demicheleite-(Cl) (BiSCl) was studied in HSE06+D3, where its formation energy equals -0.76 eV atom⁻¹. In experiments on BiSCl (Pnma), the formation enthalpy is -208 kJ/mol (give or take 0.023, at 298 K, from decomposition pressures).